KMgCuS2 [P2/c], at 1.5 GPa
functional: HSE
lowest Γ-point phonon frequency excluding acoustic modes (imaginary reported as negative): 49.56 cm⁻¹

potassium hexafluoroarsenate(V) (KAsF₆) [R3̄]
functional: optB88-vdW
volume per atom: 13.6 Å³/atom
expt.: volume 14.17 Å³/atom (291 K, diffraction)